Simulation summary

Calculations on hexagonal Cu6ZnGe in P-6m2 with DFT-PBEsol yield a rigidity modulus of 50 GPa and a Young's modulus of elasticity of 134 GPa.
Calculations on Ba4CaTi5O15 in P4/mmm with r2SCAN+U yield a volume per atom of 12.5 A^3/atom.
Calculations on a neutral Cu vacancy in CuIn3Sb2Te2 in P-4m2 (Cu-rich) with r2SCAN+rVV10 yield an E_form of 0.33 eV.
Calculations on monoclinic Co3In2O8 in C2/m (compare: mixture) with LDA against the same mixture relaxed again yield a LDA decomposition energy (compound minus competing-phase mixture) of 26 meV atom⁻¹.
With HSEsol, we obtain for Sr7Cu8MgO16 in C2/m a volume per atom of 12.4 A^3/atom.
Calculations on monoclinic Ca2TcN3 in C2/c with DFT (r2SCAN) yield an E_f of -0.89 eV atom⁻¹.
Calculations on La3Sn in Pm-3m with DFT (r2SCAN) yield an incompressibility of 42 GPa.
With the study of a defect (r2SCAN+rVV10, against HSE06's band edges), we obtain for a Li_i center in monoclinic Mg3Te2Se in Cc a defect formation energy at mid-gap under the most favorable growth conditions of -0.18 eV and a formation energy of the interstitial with the Fermi level at midgap, referenced to the pure element of -0.91 eV.
With r2SCAN+rVV10, we obtain for Fe2Nb5VSe20 in Pm a theoretical band-gap energy of 0.00 eV.
Calculations on trigonal Sr2H3I in P-3m1 with hybrid DFT (HSE06) yield a theoretical band-gap energy of 3.00 eV.
Calculations on cubic inverse perovskite Ca3GeO with DFT (r2SCAN) yield an elongation of the Wulff polyhedron of 1, an ECS flatness of 1, a Wulff area ratio A_{hkl}/A_total for the dominant form of 94 %, a Wulff-averaged surface energy of 0.856 J m⁻², an E_f of a 5 nm nanoparticle of -1.596 eV atom⁻¹ and an equilibrium crystal shape (ECS) sphericity Ψ of 0.92.
With an optimally tuned hybrid (PBE-based), we obtain for orthorhombic RbSn3As3 in Pnma a SR exact-exchange weight from optimal tuning of 22.5 % and a spread of the WF selected for tuning of 5.97 Å².
Calculations on orthorhombic Ti5Hg3 in Cmmm with DFT (r2SCAN) yield a crystallographic density Dx of 9.52 g/cm³, an E_hull (compound itself excluded from the hull) of 48 meV atom⁻¹, a cohesive energy of 3.19 eV atom⁻¹ and a N(EF) of 0.64 per eV per atom.
Calculations on monoclinic Ba2In2Bi3 in C2/m with r2SCAN+rVV10 yield an elongation of the Wulff polyhedron of 1.01, an ECS flatness of 1.228, a Wulff area ratio A_{hkl}/A_total for the dominant form of 16 %, a Wulff-averaged surface energy of 0.49 J m⁻², an E_f of a 5 nm nanoparticle of -0.554 eV atom⁻¹ and an equilibrium crystal shape (ECS) sphericity Ψ of 0.94.
With r2SCAN+U, we obtain for triclinic nickel metavanadate a theoretical Eg^dir of 2.25 eV.
With DFT (r2SCAN), we obtain for trigonal Sc15IrC8 in P3m1 a crystallographic density Dx of 3.83 g/cm³, an E_hull (compound itself excluded from the hull) of 132 meV atom⁻¹, a cohesive energy of 5.86 eV atom⁻¹ and a N(EF) of 0.48 per eV per atom.
With r2SCAN, against HSE06's band edges, we obtain for a Co_Ga center in tetragonal Ga2SiS in I-42d an acceptor level above the VBM of 1.04 eV and an energy separation between the deepest defect level and the nearest band edge of 1.04 eV.
With DFT (r2SCAN), we obtain for a H_i center in cubic Sc2Pd21P6 in Fm-3m a binding energy Eb of one inserted H atom of -0.35 eV, a lattice volume expansion due to a single hydrogen interstitial of 3.7 Å^3 and a change in total cell magnetisation on addition of one hydrogen atom of 0.00 μB.
With DFT (r2SCAN), we obtain for a (101)-oriented surface of orthorhombic FeRh4Si2 in Pnma a surface energy γ of 2.14 J m⁻².
With DFT (r2SCAN), we obtain for a (213)-oriented surface of tetragonal Co5SiB2 in I4/mcm a surface energy γ of 2.37 J m⁻².
With DFT (r2SCAN), we obtain for Na2UTiO6 in P21/c a rigidity modulus of 72 GPa and a Young's modulus of elasticity of 179 GPa.
With DFT (r2SCAN), we obtain for a (011)-oriented surface of orthorhombic SrAu10Zn2 in Fmmm a surface energy γ of 0.82 J m⁻².
Calculations on monoclinic Ge11SiN16 in Pm with r2SCANh yield a magnetization M of 0.00 Bohr magnetons per atom.
With DFT (r2SCAN), we obtain for tetragonal MgPd6Pb in P4/mmm a magnetization M of 0.00 Bohr magnetons per atom.
Calculations on a (301)-oriented surface of tetragonal tristrontium silicate (Sr3SiO5) in I4/mcm with DFT (r2SCAN) (remark: may be polar) yield a surface energy γ of 1.17 J m⁻².
With DFT (r2SCAN), we obtain for orthorhombic TiGeO4 in Cmcm a magnetization M of 0.00 Bohr magnetons per atom.
With DFT (r2SCAN), we obtain for a (110)-oriented surface of cubic W31Ga in Fm-3m a surface energy γ of 3.43 J m⁻².
With DFT (r2SCAN), we obtain for orthorhombic Er3GaS6 in Pnnm a rigidity modulus of 48 GPa and a Young's modulus of elasticity of 122 GPa.
With DFT (r2SCAN), we obtain for tetragonal LiCaAu5 in I-4m2 a magnetization M of 0.00 Bohr magnetons per atom.
With r2SCAN+rVV10, we obtain for the (131) surface of BiSc6Te5 in C2/m a surface energy γ of 0.58 J m⁻².
Calculations on Na2LiAlH6 in Fm-3m with hybrid DFT (HSE06) yield a volume per atom of 9.7 A^3/atom.
Calculations on β-magnesium molybdate with G0W0 with spin-orbit coupling yield a theoretical band-gap energy of 6.50 eV. As measured, it has an optical gap of 4.97 eV (the energy at which the edge's Urbach tails converge, from 100 to 500 K, by optical absorption, on a single crystal).